First-principles data

At the r2SCAN meta-GGA level, Hf7NbO16 (P1) shows a mean atomic volume of 11.1 A^3/atom.

At the GGA-PBEsol level, Dy2FeN3 (Immm) shows a mean atomic volume of 12.2 A^3/atom.

According to r2SCAN meta-GGA, NaInW2O8 (sodium indium double tungstate) (P2/c) has a bulk modulus of 94 GPa.

According to r2SCAN meta-GGA, Tl3BO3 (thallium(I) orthoborate) (P6_3/m) has a mean atomic volume of 20.1 A^3/atom. Experiment gives it a volume of 20.09 Å³/atom (diffraction).